Relaxed structures from a DFT study of Ru on Zr's site in Pb2ZrTiO6 (R3m)

They can include metastable forms and reference structures, such as a clean host or a free molecule. Learned potentials proposed many of the starting structures, and made any amorphous part.

A periodic cell (O36Pb12RuTi6Zr5, charge -2), relaxed in r2SCAN with forces of up to 0.19 eV/Å left:
60
Lattice="5.7339 -6.621 -4.7477 -2.867 8.2762 -4.7477 5.7339 6.621 4.7477" pbc="T T T"
O 4.252 2.457 -7.614
Ti 2.822 1.639 -6.218
O 4.297 0.83 -5.307
O 2.896 3.287 -5.262
O 4.321 5.74 -5.294
O 7.131 5.734 -5.294
O 1.412 5.768 -5.256
O 5.636 -1.704 -5.212
Pb 2.909 -1.65 -4.784
Pb 5.732 3.38 -4.79
Zr 5.765 -0.012 -3.907
Zr 2.813 4.956 -3.897
Zr 8.618 5.039 -3.92
O 5.686 1.762 -2.874
O 7.15 4.042 -2.886
O 4.427 4.186 -2.855
O 2.968 6.727 -2.889
O 8.646 6.744 -2.868
O 1.505 9.025 -2.86
O 4.204 9.112 -2.858
O 7.237 -0.921 -2.844
O 4.176 -0.742 -2.839
O 1.335 4.097 -2.822
O 7.281 9.089 -2.847
Pb -0.05 7.058 -2.582
Pb 6.092 -3.487 -2.538
Pb 8.626 1.915 -2.488
Pb 5.583 6.526 -2.454
Pb 2.866 1.429 -2.426
Ti 2.881 -1.723 -1.502
Ti 8.583 -1.59 -1.47
Ti 0.037 3.339 -1.482
Ti 5.712 3.28 -1.511
Ti 2.856 8.277 -1.507
O 10.01 2.425 -0.599
O 7.203 2.474 -0.584
O 5.742 4.995 -0.569
O 1.432 7.426 -0.57
O 4.308 7.47 -0.56
O 2.822 9.906 -0.554
O 4.315 12.331 -0.57
O 2.837 -0.106 -0.505
O 8.569 -0.06 -0.47
O 1.355 2.511 -0.47
O 4.387 2.512 -0.498
O 7.192 7.457 -0.518
Pb 0.095 0.13 -0.011
Pb 5.682 0.059 -0.017
Pb 2.873 4.802 0.015
Pb 5.713 9.946 -0.011
Ru 2.889 1.647 0.674
Zr 8.617 1.678 0.885
Zr 5.707 6.591 0.886
O 8.648 3.455 1.83
O 2.86 3.356 1.877
O 4.222 5.687 1.913
O 7.27 5.815 1.895
O 5.768 8.351 1.885
O 4.312 10.607 1.855
Pb 5.422 3.166 2.23

A periodic cell (O36Pb12RuTi6Zr5, atomic moments summing to 1.9 μB), relaxed in r2SCAN with forces of up to 0.28 eV/Å left:
60
Lattice="5.7339 -6.621 -4.7477 -2.867 8.2762 -4.7477 5.7339 6.621 4.7477" pbc="T T T"
O 4.148 2.435 -7.541
Ti 2.928 1.683 -6.24
Pb 5.992 3.471 -5.429
O 4.292 5.747 -5.283
O 7.063 5.702 -5.274
O 5.623 -1.71 -5.232
O 4.178 0.755 -5.2
O 2.718 3.251 -5.192
O 1.313 5.716 -5.181
Pb 0.25 3.462 -4.965
Pb 3.1 -1.559 -4.905
Zr 8.667 4.967 -3.956
Zr 5.842 0.053 -3.914
Zr 2.973 5.02 -3.906
O 8.459 6.675 -2.853
O 1.202 9.043 -2.88
O 4.124 9.038 -2.85
O 7.186 -0.98 -2.801
O 4.22 -0.933 -2.843
O 1.312 4.062 -2.818
O 7.085 4.087 -2.789
O 2.691 6.696 -2.776
O 7.128 8.972 -2.812
O 5.574 1.639 -2.669
O 4.239 4.003 -2.698
Pb 6.002 -3.179 -2.603
Pb 3.124 1.789 -2.572
Pb 8.9 1.797 -2.576
Pb 0.258 6.735 -2.597
Pb 6.019 6.756 -2.589
Ti 5.853 3.389 -1.648
Ti 2.934 -1.616 -1.521
Ti 8.628 -1.552 -1.513
Ti 0.064 3.352 -1.539
Ti 2.994 8.219 -1.49
O 7.122 7.401 -0.559
O 1.355 7.498 -0.564
O 2.717 9.891 -0.557
O 2.818 -0.048 -0.493
O 8.617 -0.048 -0.502
O 7.01 2.411 -0.456
O 9.968 2.482 -0.524
O 5.612 4.884 -0.469
O 4.252 12.407 -0.54
O 1.337 2.432 -0.416
O 4.133 2.415 -0.448
O 4.237 7.452 -0.45
Pb 5.666 0.345 -0.193
Pb 0.082 0.076 -0.096
Pb 3.148 4.73 -0.131
Ru 2.76 1.592 0.752
Zr 8.601 1.702 0.845
Zr 5.811 6.624 0.852
O 2.699 3.214 1.92
O 4.217 5.653 1.905
O 7.196 5.664 1.938
O 4.29 10.614 1.935
O 8.491 3.343 1.985
O 5.604 8.28 2.008
Pb 5.954 3.461 2.152

A periodic cell (O36Pb12RuTi6Zr5, charge +2, atomic moments summing to 1.9 μB), relaxed in r2SCAN with forces of up to 0.19 eV/Å left:
60
Lattice="5.7339 -6.621 -4.7477 -2.867 8.2762 -4.7477 5.7339 6.621 4.7477" pbc="T T T"
O 4.375 2.45 -7.772
Ti 2.79 1.61 -6.193
O 5.743 -1.657 -5.317
O 4.317 0.846 -5.334
O 2.898 3.309 -5.311
O 1.424 5.818 -5.29
O 4.313 5.775 -5.321
O 7.125 5.759 -5.295
Pb 0.031 3.323 -4.755
Pb 5.743 3.313 -4.836
Zr 5.759 0.001 -3.862
Zr 2.865 4.974 -3.879
Zr 8.609 4.993 -3.897
O 1.318 9.09 -3.034
O 7.255 -0.962 -2.871
O 4.198 -0.832 -2.857
O 2.84 6.774 -2.879
O 8.607 6.753 -2.868
O 4.13 9.123 -2.854
O 5.719 1.77 -2.849
O 1.357 4.067 -2.848
O 7.098 4.109 -2.819
O 4.407 4.165 -2.836
O 7.319 9.102 -2.845
Pb 5.824 -3.344 -2.453
Pb 2.848 1.603 -2.498
Pb 5.741 6.415 -2.464
Pb 8.625 1.839 -2.443
Pb 0.015 6.738 -2.426
Ti 2.893 -1.683 -1.511
Ti -0.014 3.332 -1.503
Ti 5.733 3.28 -1.493
Ti 2.96 8.232 -1.45
Ti 8.601 -1.557 -1.441
O 2.834 0.075 -0.553
O 1.416 7.475 -0.591
O 2.818 9.921 -0.559
O 8.579 -0.006 -0.493
O 1.475 2.445 -0.507
O 4.247 2.47 -0.515
O 7.155 2.488 -0.535
O 10.029 2.496 -0.532
O 5.722 4.962 -0.547
O 4.286 7.442 -0.503
O 7.185 7.44 -0.492
O 4.304 12.419 -0.542
Pb 0.047 0.03 -0.054
Pb 5.748 0.01 -0.076
Pb 2.861 4.901 -0.049
Pb 8.61 4.966 -0.034
Ru 2.862 1.639 0.735
Zr 8.617 1.654 0.93
Zr 5.709 6.578 0.927
O 2.827 3.212 1.713
O 8.583 3.427 1.915
O 4.197 5.628 1.897
O 7.238 5.742 1.919
O 5.74 8.345 1.922
O 4.35 10.644 1.904
Pb 5.749 3.306 2.314

A periodic cell (O36Pb12RuTi6Zr5, charge +4), relaxed in r2SCAN with forces of up to 0.22 eV/Å left:
60
Lattice="5.7339 -6.621 -4.7477 -2.867 8.2762 -4.7477 5.7339 6.621 4.7477" pbc="T T T"
O 4.298 2.757 -7.785
O 3.119 0.145 -7.61
Ti 2.769 1.578 -6.175
O 5.615 -1.677 -5.275
O 4.431 0.993 -5.329
O 2.782 3.278 -5.284
O 4.414 5.604 -5.339
O 7.222 5.94 -5.265
O 1.512 5.968 -5.283
Pb 5.636 3.278 -4.886
Pb 0.044 3.315 -4.77
Zr 2.863 4.984 -3.87
Zr 8.6 4.993 -3.9
Zr 5.708 0.005 -3.837
O 1.195 8.938 -3.049
O 7.152 -1.123 -2.86
O 3.066 6.78 -2.86
O 3.077 -3.199 -2.794
O 4.069 -0.644 -2.818
O 0.232 1.705 -2.781
O 5.914 1.754 -2.82
O 4.338 3.994 -2.841
O 1.299 4.223 -2.825
O 7.231 8.926 -2.81
O 4.07 9.274 -2.828
O 7.062 4.231 -2.745
Pb 5.798 -3.317 -2.458
Pb 2.812 1.665 -2.492
Pb 8.564 1.746 -2.463
Pb 5.658 6.501 -2.468
Pb -0.003 6.649 -2.436
Ti 2.892 -1.733 -1.53
Ti -0.085 3.346 -1.526
Ti 5.822 3.361 -1.548
Ti 8.583 -1.547 -1.415
Ti 2.973 8.248 -1.396
O 8.359 -0.01 -0.457
O 2.587 0.139 -0.502
O 4.297 2.19 -0.486
O 10.132 2.348 -0.503
O 1.643 2.634 -0.472
O 7.214 2.608 -0.488
O 5.55 4.944 -0.525
O 1.555 7.301 -0.544
O 4.4 7.599 -0.481
O 2.696 9.922 -0.526
O 4.397 12.295 -0.509
O 7.288 7.279 -0.448
Pb 0.052 -0.007 -0.053
Pb 2.759 4.985 -0.093
Pb 8.561 4.966 -0.062
Pb 5.759 0.077 -0.034
Ru 2.876 1.664 0.713
Zr 8.632 1.656 0.937
Zr 5.689 6.56 0.959
O 3.128 3.182 1.688
O 7.117 5.526 1.939
O 4.075 5.813 1.931
O 4.301 10.536 1.934
Pb 5.724 3.298 2.295

A periodic cell (O36Pb12RuTi6Zr5, charge -4), relaxed in r2SCAN with forces of up to 0.20 eV/Å left:
60
Lattice="5.7339 -6.621 -4.7477 -2.867 8.2762 -4.7477 5.7339 6.621 4.7477" pbc="T T T"
O 4.132 2.958 -6.914
Ti 2.857 1.797 -6.187
O 4.263 0.804 -5.3
O 4.311 5.64 -5.321
O 7.091 5.763 -5.281
O 1.48 5.859 -5.261
O 5.634 -1.799 -5.15
O -1.312 5.948 -5.141
Pb 3.156 -1.75 -4.971
O 2.51 3.181 -4.955
Pb 5.682 3.461 -4.948
Zr 5.801 0.014 -3.989
Zr 8.67 4.942 -3.98
Zr 2.797 4.966 -3.852
Ru -0.442 9.343 -3.899
O 4.194 -0.869 -3
O 4.395 4.132 -2.94
O 2.909 6.747 -2.854
O 8.615 6.73 -2.857
O 1.428 9.03 -2.897
O 7.114 -0.874 -2.752
O 5.658 1.737 -2.825
O 7.087 4.234 -2.826
Pb -0.25 6.84 -2.799
O 7.198 9.057 -2.768
O 4.144 9.165 -2.847
Pb 6.063 -3.239 -2.69
O 1.377 4.093 -2.653
Pb 8.793 1.544 -2.489
Pb 5.924 6.563 -2.467
Pb 3.11 1.665 -2.424
Ti 2.954 -1.681 -1.638
Ti 5.829 3.292 -1.586
Ti 8.591 -1.647 -1.512
Ti 0.066 3.257 -1.503
Ti 2.885 8.196 -1.511
O 3.273 0.051 -0.81
O 8.517 0.013 -0.551
O 9.907 2.485 -0.592
O 4.32 2.706 -0.605
O 5.631 5.021 -0.567
O 2.793 9.966 -0.603
O 7.121 2.535 -0.52
O 7.086 7.4 -0.545
O 1.476 7.469 -0.51
O 4.303 7.553 -0.527
O 1.214 2.274 -0.426
Pb 0.204 -0.138 -0.17
Pb 5.588 -0.02 -0.102
Pb 3.053 4.692 -0.123
Pb 5.771 9.763 -0.09
Zr 8.604 1.625 0.88
Zr 5.811 6.538 0.885
O 5.66 8.373 1.846
O 8.636 3.421 1.86
O 2.88 3.548 1.865
O 4.129 5.872 1.872
O 4.313 10.665 1.916
Pb 5.28 2.877 1.961
O 7.209 5.79 2.044

A periodic cell (O36Pb12RuTi6Zr5, charge -3, atomic moments summing to 1 μB), relaxed in r2SCAN with forces of up to 0.22 eV/Å left:
60
Lattice="5.7339 -6.621 -4.7477 -2.867 8.2762 -4.7477 5.7339 6.621 4.7477" pbc="T T T"
O 4.116 2.855 -7.019
Ti 2.842 1.745 -6.214
O 4.262 0.802 -5.286
O 4.334 5.615 -5.319
O 1.504 5.837 -5.317
O 7.128 5.788 -5.298
O 5.584 -1.756 -5.181
O -1.309 5.951 -5.144
O 2.543 3.188 -5.002
Pb 3.132 -1.708 -4.936
Pb 5.68 3.448 -4.925
Zr 5.817 -0.002 -3.97
Zr 8.657 4.972 -3.955
Zr 2.797 4.962 -3.855
O 4.176 -0.802 -2.958
O 5.686 1.745 -2.852
O 4.365 4.116 -2.911
O 2.89 6.753 -2.869
O 8.695 6.797 -2.89
O 1.466 9.061 -2.898
O 7.128 -0.957 -2.784
O 7.063 4.262 -2.838
O 7.174 9.037 -2.773
O 4.15 9.154 -2.846
O 1.287 4.144 -2.739
Pb -0.156 6.951 -2.699
Pb 5.973 -3.254 -2.59
Pb 3.127 1.56 -2.493
Pb 8.813 1.606 -2.494
Pb 5.832 6.543 -2.463
Ti 2.915 -1.722 -1.608
Ti 5.815 3.282 -1.572
Ti 8.602 -1.646 -1.515
Ti 0.046 3.3 -1.51
Ti 2.893 8.204 -1.514
O 3.176 0.018 -0.726
O 8.528 -0.017 -0.551
O 9.937 2.459 -0.585
O 4.333 2.595 -0.607
O 5.604 4.986 -0.561
O 1.44 7.47 -0.554
O 2.805 9.973 -0.587
O 1.267 2.395 -0.462
O 7.148 2.528 -0.547
O 7.085 7.371 -0.549
O 4.289 7.53 -0.534
Pb 0.251 -0.046 -0.159
Pb 5.576 0.02 -0.099
Pb 3.019 4.602 -0.091
Pb 5.799 9.778 -0.076
Ru 2.563 1.3 0.812
Zr 8.606 1.614 0.872
Zr 5.781 6.526 0.883
O 2.905 3.406 1.877
O 8.645 3.427 1.859
O 4.125 5.804 1.874
O 5.636 8.356 1.862
O 4.267 10.656 1.938
O 7.195 5.786 2.036
Pb 5.353 2.933 2.06

A periodic cell (O36Pb12RuTi6Zr5, charge -1, atomic moments summing to 1 μB), relaxed in r2SCAN with forces of up to 0.16 eV/Å left:
60
Lattice="5.7339 -6.621 -4.7477 -2.867 8.2762 -4.7477 5.7339 6.621 4.7477" pbc="T T T"
O 4.159 2.408 -7.468
Ti 2.931 1.687 -6.246
Pb 5.994 3.441 -5.486
O 4.28 5.747 -5.29
O 7.059 5.698 -5.274
O 5.612 -1.704 -5.236
O 4.166 0.742 -5.175
O 2.712 3.247 -5.179
O 1.311 5.72 -5.195
Pb 0.243 3.474 -4.962
Pb 3.116 -1.549 -4.911
Zr 8.65 4.97 -3.95
Zr 5.833 0.044 -3.912
Zr 2.959 5.02 -3.908
O 7.181 -0.993 -2.804
O 4.219 -0.947 -2.84
O 1.304 4.066 -2.848
O 7.08 4.089 -2.768
O 2.705 6.68 -2.766
O 8.46 6.671 -2.843
O 1.271 9.012 -2.836
O 4.147 9.03 -2.845
O 7.125 8.979 -2.799
O 5.592 1.651 -2.703
O 4.246 4.018 -2.717
Pb 6.014 -3.177 -2.611
Pb 3.136 1.809 -2.558
Pb 8.897 1.807 -2.575
Pb 0.258 6.812 -2.618
Pb 6.016 6.769 -2.585
Ti 5.838 3.371 -1.63
Ti 2.93 -1.614 -1.535
Ti 8.63 -1.562 -1.517
Ti 0.074 3.352 -1.539
Ti 2.979 8.23 -1.509
O 7.106 7.388 -0.558
O 2.814 -0.056 -0.497
O 8.63 -0.057 -0.504
O 4.193 2.421 -0.49
O 7.031 2.412 -0.46
O 1.332 2.478 -0.471
O 9.954 2.488 -0.528
O 5.608 4.885 -0.469
O 1.365 7.478 -0.544
O 4.226 7.453 -0.459
O 2.723 9.89 -0.546
O 4.238 12.411 -0.542
Pb 0.14 0.106 -0.079
Pb 5.602 0.387 -0.143
Pb 3.148 4.68 -0.125
Ru 2.737 1.586 0.745
Zr 8.61 1.696 0.841
Zr 5.793 6.623 0.848
O 2.71 3.21 1.931
O 4.213 5.643 1.905
O 7.18 5.668 1.945
O 4.273 10.611 1.926
O 8.479 3.336 1.993
O 5.597 8.272 2.01
Pb 5.949 3.453 2.147

A periodic cell (O36Pb12RuTi6Zr5, charge +1, atomic moments summing to 2.8 μB), relaxed in r2SCAN:
60
Lattice="5.7339 -6.621 -4.7477 -2.867 8.2762 -4.7477 5.7339 6.621 4.7477" pbc="T T T"
O 4.189 2.418 -7.613
Ti 2.916 1.672 -6.246
Pb 6.008 3.452 -5.363
O 4.293 5.733 -5.302
O 7.059 5.701 -5.277
O 5.63 -1.701 -5.233
O 4.185 0.774 -5.205
O 2.745 3.246 -5.214
O 1.325 5.728 -5.192
Pb 0.241 3.465 -4.971
Pb 3.109 -1.557 -4.913
Zr 8.677 4.979 -3.953
Zr 5.837 0.054 -3.906
Zr 2.973 5.019 -3.91
O 1.225 9.053 -2.882
O 7.181 -0.998 -2.804
O 4.212 -0.926 -2.823
O 1.316 4.057 -2.825
O 7.083 4.086 -2.785
O 2.707 6.686 -2.77
O 8.468 6.678 -2.845
O 4.136 9.031 -2.846
O 7.134 8.982 -2.809
O 5.567 1.645 -2.662
O 4.232 3.996 -2.689
Pb 5.948 -3.162 -2.613
Pb 3.104 1.788 -2.598
Pb 8.902 1.807 -2.585
Pb 0.246 6.731 -2.605
Pb 6.019 6.773 -2.597
Ti 5.858 3.384 -1.645
Ti 2.929 -1.621 -1.526
Ti 8.626 -1.544 -1.506
Ti 0.064 3.349 -1.542
Ti 2.996 8.227 -1.493
O 7.136 7.406 -0.554
O 1.362 7.492 -0.554
O 8.596 -0.048 -0.494
O 9.96 2.493 -0.526
O 5.594 4.877 -0.467
O 4.23 7.434 -0.452
O 2.722 9.886 -0.537
O 4.261 12.412 -0.54
O 2.776 -0.021 -0.448
O 1.335 2.42 -0.421
O 4.096 2.382 -0.398
O 7.002 2.411 -0.442
Pb 5.723 0.307 -0.183
Pb 3.137 4.825 -0.176
Pb 0.079 0.082 -0.125
Ru 2.774 1.605 0.763
Zr 8.613 1.716 0.853
Zr 5.81 6.619 0.855
O 2.708 3.148 1.889
O 4.2 5.638 1.898
O 4.296 10.625 1.943
O 8.503 3.353 2.005
O 7.188 5.668 1.951
O 5.603 8.274 2.009
Pb 5.935 3.451 2.142

A periodic cell (O36Pb12RuTi6Zr5, charge +3, atomic moments summing to 0.9 μB), relaxed in r2SCAN with forces of up to 0.18 eV/Å left:
60
Lattice="5.7339 -6.621 -4.7477 -2.867 8.2762 -4.7477 5.7339 6.621 4.7477" pbc="T T T"
O 4.354 2.671 -7.806
O 3.087 0.149 -7.608
Ti 2.765 1.585 -6.174
O 5.629 -1.653 -5.296
O 4.4 0.981 -5.322
O 2.796 3.289 -5.302
O 4.401 5.642 -5.324
O 1.509 5.944 -5.288
O 7.222 5.924 -5.267
Pb 5.661 3.276 -4.87
Pb 0.01 3.325 -4.746
Zr 2.865 4.972 -3.871
Zr 8.602 4.991 -3.878
Zr 5.724 0.006 -3.848
O 1.269 8.947 -3.034
O 7.172 -1.097 -2.862
O 3.04 6.759 -2.855
O 3.031 -3.203 -2.794
O 4.126 -0.715 -2.835
O 0.177 1.708 -2.79
O 5.89 1.762 -2.829
O 4.345 4.012 -2.838
O 1.302 4.191 -2.834
O 7.057 4.215 -2.761
O 7.255 8.953 -2.83
O 4.091 9.232 -2.829
Pb 2.786 1.651 -2.491
Pb 5.65 6.496 -2.457
Pb 5.749 -3.281 -2.448
Pb 8.592 1.777 -2.438
Pb -0.001 6.676 -2.426
Ti 2.877 -1.692 -1.506
Ti -0.035 3.33 -1.48
Ti 5.792 3.337 -1.538
Ti 8.592 -1.549 -1.42
Ti 2.953 8.25 -1.419
O 1.516 7.354 -0.557
O 8.431 -0.005 -0.469
O 2.654 0.103 -0.534
O 4.285 2.263 -0.493
O 10.109 2.388 -0.501
O 1.575 2.629 -0.475
O 7.21 2.591 -0.502
O 5.567 4.943 -0.528
O 7.257 7.302 -0.467
O 4.369 7.576 -0.487
O 2.721 9.935 -0.537
O 4.391 12.324 -0.5
Pb 5.729 0.044 -0.051
Pb 2.778 4.932 -0.078
Pb 8.578 4.957 -0.036
Ru 2.892 1.656 0.729
Zr 8.618 1.656 0.946
Zr 5.689 6.563 0.95
O 3.127 3.188 1.713
O 7.153 5.584 1.932
O 4.104 5.782 1.928
O 4.304 10.551 1.925
Pb 5.708 3.281 2.304
Pb 5.762 6.61 4.687

A periodic cell (O36Pb12RuTi6Zr5, atomic moments summing to 1.9 μB), relaxed in r2SCAN with forces of up to 0.17 eV/Å left:
60
Lattice="5.7339 -6.621 -4.7477 -2.867 8.2762 -4.7477 5.7339 6.621 4.7477" pbc="T T T"
O 4.48 2.53 -7.581
O 1.631 2.57 -7.617
Ti 2.736 1.628 -6.255
O 5.605 -1.613 -5.261
O 4.301 0.945 -5.32
O 2.958 3.356 -5.324
O 1.509 5.869 -5.332
O 7.25 5.93 -5.278
O 4.411 5.821 -5.191
Pb 5.472 3.192 -5.051
Pb 3.067 -1.742 -4.846
Zr 5.807 0.002 -3.88
Zr 2.767 4.955 -3.888
Zr 8.521 4.956 -3.884
O 4.183 -0.717 -2.88
O 2.887 6.756 -2.854
O 8.687 6.799 -2.861
O 1.549 9.223 -2.934
O 3 -3.168 -2.85
O 7.223 -0.838 -2.755
O 5.6 1.812 -2.833
O 1.306 4.094 -2.817
O 4.338 4.219 -2.821
O 4.238 9.107 -2.779
O 7.052 4.204 -2.717
Pb 5.483 6.413 -2.585
Pb 5.607 -3.403 -2.542
Pb 3.006 1.511 -2.467
Pb 8.815 1.549 -2.489
Pb -0.203 6.737 -2.531
Ti 5.786 3.299 -1.562
Ti 2.812 -1.661 -1.501
Ti 8.55 -1.684 -1.525
Ti 0.042 3.32 -1.478
Ti 2.862 8.258 -1.483
O 1.375 7.559 -0.561
O 8.734 0.047 -0.525
O 2.971 0.054 -0.506
O 7.07 2.52 -0.46
O 4.18 2.559 -0.505
O 9.962 2.589 -0.547
O 5.564 4.999 -0.528
O 4.231 7.507 -0.501
O 7.164 7.513 -0.504
O 2.883 9.984 -0.538
O 1.353 2.526 -0.44
O 4.412 12.453 -0.435
Pb 5.547 -0.012 -0.074
Pb 3.032 4.809 -0.108
Pb 5.54 9.929 -0.022
Ru 2.845 1.686 0.77
Zr 8.541 1.64 0.867
Zr 5.773 6.577 0.871
O 2.982 3.4 1.919
O 4.185 5.841 1.887
O 5.591 8.373 1.92
O 4.336 10.758 1.89
O 7.226 5.791 1.996
Pb 5.509 3.118 2.184
Pb 5.602 6.536 4.578

A periodic cell (O36Pb12RuTi6Zr5, charge -4), relaxed in r2SCAN with forces of up to 0.23 eV/Å left:
60
Lattice="5.7339 -6.621 -4.7477 -2.867 8.2762 -4.7477 5.7339 6.621 4.7477" pbc="T T T"
O 2.975 0.159 -7.589
O 4.138 2.736 -7.086
Ti 2.853 1.775 -6.185
O 1.456 5.7 -5.35
O 5.615 -1.626 -5.333
O 4.324 5.601 -5.323
O 4.215 0.837 -5.167
O 7.093 5.786 -5.223
O 2.567 3.19 -4.996
Pb 3.067 -1.743 -4.931
Pb 5.69 3.515 -4.901
Pb 0.063 3.307 -4.805
Zr 5.766 0.04 -3.98
Zr 2.808 5.039 -3.868
Zr 8.622 5.033 -3.892
O 4.307 -1.128 -3.064
O 7.119 -1.039 -2.853
O 4.296 4.045 -2.869
O 1.292 4.143 -2.808
O 7.02 4.154 -2.815
O 2.786 6.762 -2.832
O 4.172 9.1 -2.838
O 1.468 9.172 -2.782
O 5.577 1.649 -2.718
Pb -0.128 7.131 -2.742
O 7.117 8.987 -2.743
Pb 5.82 -3.158 -2.603
Pb 8.868 1.608 -2.529
Pb 3.064 1.754 -2.47
Pb 5.794 6.766 -2.432
Ti 2.895 -1.785 -1.662
Ti 8.604 -1.653 -1.53
Ti 5.758 3.332 -1.526
Ti 0.034 3.398 -1.513
Ti 2.865 8.282 -1.516
O 3.204 -0.114 -0.992
O 8.482 0.029 -0.606
O 9.919 2.54 -0.581
O 7.079 7.325 -0.581
O 4.292 7.518 -0.569
O 2.842 10.015 -0.563
O 4.2 2.467 -0.517
O 7.03 2.523 -0.479
O 5.517 4.949 -0.514
O 1.453 7.545 -0.469
O 1.266 2.608 -0.388
O 4.372 12.543 -0.425
Pb 5.423 0.283 -0.151
Pb 0.555 0.067 -0.144
Pb 2.978 4.783 -0.048
Zr 8.604 1.564 0.824
Ru 2.593 1.621 0.941
Zr 5.79 6.577 0.88
O 8.585 3.337 1.81
O 3.136 3.566 1.907
O 7.211 5.674 1.896
O 4.112 5.956 1.889
O 5.682 8.378 1.872
O 4.281 10.664 1.894
Pb 5.518 3.072 2.168

A periodic cell (O78Pb26RuTi13Zr12, charge -2), relaxed in r2SCAN:
130
Lattice="11.4679 -3.3105 4.7477 8.6009 1.6552 -9.4954 2.867 8.2762 9.4954" pbc="T T T"
O 9.94 2.451 -7.624
Ti 8.6 1.662 -6.25
O 7.169 0.814 -5.326
O 10.032 0.832 -5.319
O 12.902 0.84 -5.312
O 15.772 0.843 -5.311
O 8.59 3.305 -5.313
Pb 11.468 3.31 -4.77
Zr 11.478 -0.012 -3.87
Zr 17.203 0.003 -3.897
Zr 8.595 4.956 -3.863
O 12.986 -0.888 -2.867
O 15.682 -0.861 -2.866
O 18.704 -0.899 -2.872
O 5.772 1.749 -2.866
O 11.443 1.747 -2.865
O 17.217 1.755 -2.876
O 7.065 4.105 -2.856
O 10.117 4.086 -2.861
O 12.82 4.072 -2.885
Pb 8.599 1.584 -2.364
Pb 14.355 1.672 -2.426
Pb 11.431 6.619 -2.429
Ti 14.32 -1.646 -1.495
Ti 5.74 3.317 -1.501
Ti 11.461 3.297 -1.499
Ti 17.204 3.312 -1.506
O 2.826 0.007 -0.569
O 14.332 -0.008 -0.561
O 15.786 2.445 -0.576
O 4.269 2.463 -0.584
O 12.938 2.479 -0.581
O 18.648 2.495 -0.573
O 11.482 4.987 -0.575
O 17.165 4.96 -0.572
O 10.046 7.458 -0.574
O 12.899 7.462 -0.569
O 8.593 -0.072 -0.505
O 7.102 2.523 -0.496
O 10.104 2.513 -0.497
Pb 17.173 0.011 -0.024
Pb 5.825 0.081 -0.009
Pb 11.383 0.057 -0.004
Pb 8.61 4.846 -0.012
Pb 14.341 5.003 -0.021
Ru 8.606 1.658 0.686
Zr 2.881 1.667 0.881
Zr 14.319 1.682 0.885
Zr 11.458 6.607 0.871
O 11.486 -1.546 1.865
O 15.818 0.736 1.866
O 4.397 0.784 1.869
O 7.107 0.8 1.896
O 10.093 0.78 1.901
O 12.806 0.793 1.879
O 2.852 3.427 1.867
O 8.607 3.383 1.894
O 14.378 3.433 1.874
O 20.102 3.393 1.865
O 7.247 5.721 1.882
O 9.947 5.731 1.875
O 18.693 5.68 1.869
O 13.014 5.79 1.87
O 15.689 5.783 1.873
O 11.482 8.374 1.868
Pb 8.579 -1.251 2.195
Pb 6.078 3.123 2.203
Pb 11.144 3.147 2.223
Pb 14.317 -1.607 2.32
Pb 17.221 3.385 2.319
Pb 14.303 8.219 2.308
Pb 8.594 8.335 2.3
Ti 5.721 0.001 3.245
Ti 11.454 0.009 3.24
Ti 8.597 4.979 3.242
Ti 14.299 4.944 3.25
Ti 20.077 5.006 3.256
O 10.034 -0.844 4.179
O 12.889 -0.817 4.178
O 5.735 1.658 4.179
O 11.441 1.656 4.19
O 17.147 1.671 4.184
O 7.186 4.111 4.188
O 10.032 4.134 4.176
O 12.93 4.148 4.219
O 18.623 4.122 4.163
O 4.281 4.167 4.226
O 15.782 4.179 4.174
O 8.606 6.61 4.185
O 14.309 6.641 4.172
O 20.028 6.568 4.249
Pb 8.593 1.682 4.725
Pb 14.337 1.669 4.724
Pb 5.693 6.623 4.727
Pb 11.47 6.63 4.717
Pb 17.236 6.593 4.715
Zr 5.719 3.319 5.603
Zr 11.471 3.324 5.608
Zr 17.214 3.291 5.618
Zr 8.59 8.277 5.622
O 7.238 2.419 6.625
O 12.951 2.423 6.629
O 9.936 2.454 6.625
O 15.634 2.507 6.619
O 5.758 5.062 6.624
O 11.475 5.084 6.607
O 17.238 5.065 6.609
O 4.374 7.381 6.61
O 7.073 7.409 6.622
O 10.121 7.433 6.632
O 12.791 7.456 6.631
Pb 11.487 0.039 7.062
Pb 14.36 4.889 7.065
Pb 8.564 4.957 7.073
Ti 14.373 1.621 7.998
Ti 5.726 6.64 8
Ti 11.47 6.613 7.992
O 12.906 0.799 8.918
O 14.325 3.307 8.924
O 15.787 5.747 8.918
O 7.159 5.789 8.924
O 10.025 5.754 8.909
O 12.916 5.776 8.919
O 18.652 5.809 8.919
Pb 11.475 3.304 9.477
Zr 8.618 4.989 10.377
Zr 14.309 4.975 10.375
O 12.811 4.078 11.379
O 8.628 6.734 11.374
Pb 14.348 4.967 14.216
